With HSE06@PBE, we obtain for a (11-20) film of AlBN2 (about 7 Å thick, with Sb for the outermost N) a CBM depth below vacuum of 3.59 eV. Calculations on the (112̄0) face of hexagonal aluminum monoxycarbide (Al₂CO) (P6̄m2, No. 187) (3.5 Å thick) with DFT (PBEsol) yield a CBM depth below vacuum of 3.36 eV. With EAM (force field), we obtain for the (101̄0) rhombohedral PdAu surface (R3̄m, No. 166) (6.5 Å thick) a surface formation energy of 1.38 J m⁻². Calculations on Bi substituting for Se in 1T-HfSe2 (P-3m1) (1 in 18) with r2SCAN+D3(BJ) (remark: doubtful) yield a ΔE_sub of 3.14 eV. Calculations on trigonal Zn₅C₂Te (P31m, No. 157) (-2% biaxial strain in the (0001) plane, indexed on the ordered cell) with DFT (PBE) yield a calculated occupied-unoccupied gap of 0.098 eV. Calculations on Mn_Ag in cubic silver (Ag) (Fm3̄m, No. 225) (1-in-27 replacement) with DFT (PBE) yield an electron spin polarization in an energy window around EF of -6.89 %, a total spin magnetic moment of the cell of 4.671 Bohr magnetons and a maximum spin magnetic moment on a single atom of 4.137 Bohr magnetons. Calculations on tetragonal TiVMnCo (P4mm, No. 99) with DFT (PBE) yield a lowest zone-center optical phonon frequency (negative if imaginary) of 162.7 cm⁻¹. Calculations on alpha-germanium monosulfide with rev-vdW-DF2 yield an average volume per atom of 20.9 Å³/atom. As measured, it has a volume of 20.48 Å³/atom (diffraction). With DFT (PBE), we obtain for V_Si⁰ in low cristobalite (silica) (24-site supercell) (remark: doubtful) a maximum spin magnetic moment on a single atom of 0.762 Bohr magnetons. With DFT (PBEsol), we obtain for the (100) surface of PtNiGeSi (Pmn21) (7.0 Å film) an E_vac − EF of 4.83 eV. Calculations on the (100) surface of Hf2Pd (I4/mmm) (9.8 Å film) with DFT (PBE) yield an E_vac − EF of 3.68 eV. Calculations on monoclinic Pb₃ZrHf₂O₉ (Cm, No. 8) with DFT (r2SCAN) (remark: doubtful: it includes the strain energy of another functional's geometry) yield a formation energy of -2.85 eV/atom.